Computed values

Li3Ca2TaO6 (C2/m) by r2SCAN + spin-orbit coupling => r2SCAN gap with the coupling 4.92 eV
Cu3 Nb1 Ni4 O12 (Cm) by r2SCAN+U => magnetisation 0.37 T, spin polarisation at Fermi level 100 %
Cu1 Si3 Sr1 (I4mm) by r²SCAN => states at the Fermi level 0.19 per eV per atom
Ca3 Ir2 La1 (C2/m) by r²SCAN => plasma frequency 2.33 eV, rms Fermi velocity 3.17 ×10⁵ m/s, resistivity times mean free path 31.7 ×10⁻¹⁶ Ω m², lowest plasma frequency 2.14 eV, highest plasma frequency 2.64 eV, resistivity times mean free path along best axis 26.8 ×10⁻¹⁶ Ω m²
ordered Mg0.75Cd0.25Te (P-43m) by r2SCAN+rVV10 => distance to the next valence band 0.00 eV
Pd1 Tb1 Tl1 (P-62m) by r²SCAN => interband ε2 (0.5 eV) 38, interband ε2 (0.75 eV) 31, interband ε2 (1 eV) 34, interband ε2 (1.25 eV) 23, interband ε2 (1.5 eV) 24, interband ε2 (2 eV) 20
Br8 Cs1 Fe2 Pd1 (P1) by r2SCAN+U+rVV10 => energy above hull 98 meV/atom, density 4.29 g/cm³
Fe3 Si2 W1 (P4/mmm) by r²SCAN => formation energy -0.11 eV/atom
Au1 Ga3 La2 Pt4 (P-4m2) by r²SCAN => width of hyperbolic range 0.00 eV, mean interband ε2 from 800 to 2500 nm 45
Ru5 V2 W1 (Pbam) by r²SCAN => plasma frequency 3.10 eV, rms Fermi velocity 3.35 ×10⁵ m/s, resistivity times mean free path 18.7 ×10⁻¹⁶ Ω m², lowest plasma frequency 2.96 eV, highest plasma frequency 3.30 eV, resistivity times mean free path along best axis 16.7 ×10⁻¹⁶ Ω m²
B8O (Cm) by r2SCAN shifted to the HSE06 gap => onset of direct absorption at 1 per μm 3.69 eV, calculated onset above band gap 0.54 eV, onset of direct absorption at 10 per μm 4.63 eV, direct absorption at 589 nm 0.00 per μm, efficiency of an ideal solar cell 0.5 μm thick by direct absorption 0.4 %
F14 Hf1 K4 Sb2 (P-1), 121Sb Mössbauer spectrum by r²SCAN => isomer shift against InSb (Sb) -5.64 mm/s, quadrupole coupling (Sb) 14.85 mm/s, field gradient Vzz (Sb) -33.9 ×10²¹ V/m², field gradient's asymmetry (Sb) 0.35
Fe1 Pd5 Zn4 (P4/mmm) by r²SCAN => magnetisation 0.31 T, spin polarisation at Fermi level -35 %
Bi2 Sb1 Sn4 (R-3m) by r2SCAN+rVV10 => absorption of a small sphere in water (400 to 700 nm) 4.1 μm²/μm³, absorption of a small sphere in water (700 to 1350 nm) 1.1 μm²/μm³
apatite-type Ba2La3Si3O12F by r²SCAN => mean Bader charge (Ba) 1.62 e, mean Bader charge (La) 2.27 e, mean Bader charge (Si) 3.29 e, mean Bader charge (O) -1.59 e, mean Bader charge (F) -0.84 e
Al1 B2 Bi1 O6 (C2) by r²SCAN => bulk over shear modulus 1.45, longitudinal sound speed 3.61 km/s, transverse sound speed 2.16 km/s, mean sound speed 2.39 km/s, Debye temperature 299 K, minimum lattice thermal conductivity 0.78 W/(m K)
PbU2S5 (P21/c) by r²SCAN => mean Bader basin volume (Pb) 24.0 Å³, mean Bader basin volume (U) 19.1 Å³, mean Bader basin volume (S) 24.8 Å³
Ba2 Ir1 Pt1 Sr6 (Fm-3m) by r²SCAN => interband ε2 (3 eV) 5.6, interband ε2 (5 eV) 1.6
Ag1 B1 O14 S4 (P21/c) by r²SCAN => field gradient Vzz (Ag) -2.74 ×10²¹ V/m², field gradient's asymmetry (Ag) 0.62, field gradient Vzz (B) -0.34 ×10²¹ V/m², field gradient's asymmetry (B) 0.62, quadrupole coupling size (B) 0.333 MHz, highest NQR line (B) 0.177 MHz
As1 Ge2 Sc5 (I4/mcm) by r²SCAN => volume 20.0 Å³/atom
Ag2 Cl6 H1 Mn1 (Pnnm) by r2SCAN+U => electrons per atom (filled shells, Cl 3p) 5.5, band centre from the valence band top (filled shells, Cl 3p) -2.81 eV
RbNpNbO6 (Imma) by r²SCAN => mean electron effective mass 2.10 m_e
LiSrC3O3N3 (C2/c) by r2SCAN shifted to the HSE06 gap => refractive index at long wavelengths 1.79, electronic permittivity 3.20, refractive index at 589 nm 1.82, birefringence at long wavelengths 0.348, birefringence at 589 nm 0.376, Abbe number 37
Cs4 F12 Ga1 Na2 Sc1 (R-3m) by r²SCAN => field gradient's asymmetry (Ga) 0.00, quadrupole coupling size (Ga) 4.11 MHz, highest NQR line (Ga) 2.06 MHz
Ag1 Ga2 Pd8 (C2/m) by r²SCAN => permittivity at 633 nm (ε1) -8.8, permittivity at 633 nm (ε2) 18
Al4 In1 Rh1 Y1 (P4/mmm) by r²SCAN => formation energy -0.65 eV/atom
Nb1 O3 Sr1 (Cmcm) by HSE06 => calculated band gap 0.00 eV
Al3 B4 O12 Pu1 (C2) by r2SCAN shifted to the HSE06 gap => refractive index at 589 nm (at 44° from a) 1.69, refractive index at 589 nm (at 21° from c) 1.75, refractive index at 589 nm (along b) 1.75
Cs3 Np1 Te6 Y2 (C2/m) by r2SCAN+rVV10 shifted to the HSE06 gap => refractive index at long wavelengths 2.43, electronic permittivity 5.91, refractive index at 589 nm 2.79, birefringence at long wavelengths 0.153, birefringence at 589 nm 0.439, onset of direct absorption at 1 per μm 2.11 eV
Ca3WO6 (P21/c) by HSE06 => calculated band gap 4.70 eV; vs measured: band gap = 3.6 eV (powder, diffuse reflectance)
Sr2LaAu6 (P6/mmm) by r²SCAN => formation energy -0.81 eV/atom
Cu1 Ni9 Sb2 (P4/mmm) by r²SCAN => nearest neighbours (Ni–Cu) 2.46 Å, nearest neighbours (Ni–Ni) 2.46 Å, nearest neighbours (Ni–Sb) 2.58 Å